First-principles data

formula & symmetry & case & theory & remark & result & measured \\
\hline
ZrS & P4/nmm & +1.5% biaxial strain in the (110) plane & r²SCAN & - & strain normal to the (110) plane -0.477 % & - \\
HfTaW2Si4C8 & Cm & - & GGA-PBEsol & - & volume 12.0 Å³ per atom & - \\
PdPtB & Cm & - & LDA & doubtful: it includes the strain energy of another functional's geometry & energy relative to the Pmn21 order 0.393 meV/atom & - \\
Sc₆In₂BN & P4/mmm, tetragonal & - & GGA-PBEsol & without LO-TO splitting & highest zone-center phonon 529 cm⁻¹ & - \\
Ca3Ag3BiP2 & P-6 & - & GGA-PBEsol & - & elastic constant C44 39.63 GPa; Poisson's ratio (Hill average) 0.265; longitudinal speed of sound in a polycrystal 4.328 km/s; transverse speed of sound in a polycrystal 2.448 km/s; elastic Debye temperature 292.9 K & - \\
Ta₅MoSi₂ & P4̄m2, tetragonal & - & r²SCAN & - & density of states within about 0.2 eV of the Fermi level 0.835 states/eV per atom & - \\
K₃RhO₄ & I4/mmm, tetragonal & - & AM05 & - & density of states within about 0.2 eV of the Fermi level 0.646 states/eV per atom; spin polarisation near the Fermi level 98.40 %; largest spin moment on one atom 0.902 μB & - \\
Ni13CoIr2 & P4/mmm & - & GGA-PBEsol & - & formation energy 0.12 eV per atom & - \\
Zn₃HgSSe₃ & Pm, monoclinic & - & HSE & - & onset of strong absorption (10 per μm) 3.247 eV; reflectance at 589 nm 21.18 %; refractive index at 589 nm 2.692; extinction coefficient at 589 nm 0.179; refractive index at 193 nm 2.501; extinction coefficient at 193 nm 1.561 & - \\
Ca2Pt2In & C2/c & +1% biaxial strain in the (100) plane & r²SCAN & - & lattice constant a 10.02 Å; lattice constant b 5.742 Å; lattice constant c 8.227 Å; density 8.500 g/cm³; mean distance to the nearest neighbour 2.815 Å; shortest distance from Ca to its first shell of neighbours 3.051 Å & Ca2Pt2In (C2/c): a = 10.043, b = 5.689, c = 8.131 Å (X-ray powder and single-crystal diffraction, on the paper's own axes) \\
HgGaBr₄ & P1̄, triclinic & - & evGW0@PBEsol & - & theoretical band gap 4.35 eV & - \\
Sc₅MnPd₄ & P4/mmm, tetragonal & - & HISS & - & volume 18.6 Å³ per atom & - \\
IrPtNi₂Si₅ & Imm2, orthorhombic & - & SevenNet-l3i5 (machine-learned potential) & without LO-TO splitting & highest zone-center phonon 403 cm⁻¹ & - \\
Pb₂NaCuS₂F₂ & P4̄m2, tetragonal & - & r²SCAN & - & density 6.827 g/cm³; mean distance to the nearest neighbour 2.535 Å; lattice constant a 4.070 Å; lattice constant c 8.853 Å; mean distance from the Na site to its 8 nearest neighbours 2.710 Å & - \\
Sc2GeS4 & Fd-3m & on the lattice of Sc2GeSe4 & PBE0 & - & theoretical smallest direct gap 2.770 eV & - \\
NaBaHgBi & F4̄3m, cubic & - & HSE & - & lattice constant a 8.157 Å; density 6.974 g/cm³; mean distance to the nearest neighbour 3.532 Å & - \\
Zr₃SiO₈ & I4̄2m, tetragonal & - & GGA-PBEsol & - & formation energy -3.34 eV per atom & - \\
TaMoN & P4/nmm & -2% uniaxial strain along [001] & r²SCAN & - & volume 12.3 Å³ per atom & unstrained TaMoN (P4/nmm): volume = 12.34 Å³/atom (diffraction) \\
Fe₂CoAlC & P4/mmm, tetragonal & at 3 GPa & rev-vdW-DF2+SOC & - & density of states within about 0.2 eV of the Fermi level 0.969 states/eV per atom; largest spin moment on one atom 0.525 μB; largest orbital moment on one atom, in size 0.007 μB & - \\
Bi₂SbS₂ & C2/m, monoclinic & - & CHGNet 0.3.0 (machine-learned potential) & - & volume 29.6 Å³ per atom & - \\
TaSiGe & P3₁12, trigonal & - & LDA & - & density of states within about 0.2 eV of the Fermi level 0.355 states/eV per atom & - \\
TiMo₂S₂Se₄ & P3m1, trigonal & - & rev-vdW-DF2 & - & reflectance at 589 nm 44.16 %; refractive index at 589 nm 4.495; extinction coefficient at 589 nm 1.415; refractive index at 193 nm 1.203; extinction coefficient at 193 nm 1.907 & - \\
In₃PAsSb & Pm, monoclinic & - & r²SCAN & - & shortest distance from As to its first shell of neighbours 2.606 Å; longest distance from As to its first shell of neighbours 2.691 Å & - \\
ordered Sn₀.₅Si₀.₅C₃ & Amm2, orthorhombic & +2% uniaxial strain along [010] & rev-vdW-DF2 & - & volume 15.9 Å³ per atom & - \\
CuSi & F4̄3m, cubic & - & LDA & - & formation energy 0.67 eV per atom & - \\
TiCo₄Cu & F4̄3m, cubic & - & revTPSS & doubtful & magnetic moment 0.79 μB per atom & - \\
Si₄Se₅O & C2/m, monoclinic & - & optB86b-vdW & - & density of states within about 0.2 eV of the Fermi level 0.331 states/eV per atom & - \\
TiAu₄ & I4/m, tetragonal & -2% biaxial strain in the (001) plane & r²SCAN+rVV10+SOC & - & energy relative to the unstrained cell 3.978 meV/atom; mean in-plane stress, positive in tension -2.112 GPa & - \\
ordered GeTe₀.₅S₁.₅ & C2, monoclinic & +1% uniaxial strain along [010], other dimensions held & PET-OMat-S+D3(BJ) (machine-learned potential) & - & energy relative to the unstrained cell 0.332 meV/atom; uniaxial stress, positive in tension 0.418 GPa & - \\
Na₂AuCoO₄ & Pm, monoclinic & at 8 GPa & GGA-PBEsol & - & lattice constant a 3.122 Å; lattice constant b 5.604 Å; lattice constant c 5.645 Å; density 6.406 g/cm³; mean distance to the nearest neighbour 1.945 Å; shortest distance from Au to its first shell of neighbours 1.969 Å & - \\
Cs2KRuC6N6 & Fm-3m & - & SCAN+rVV10 & - & magnetic moment 0.06 μB per atom & - \\
K₂AuCuSe₂ & C2/m, monoclinic & - & PET-OMAD-S+D3(BJ) (machine-learned potential) & - & formation energy -0.58 eV per atom & - \\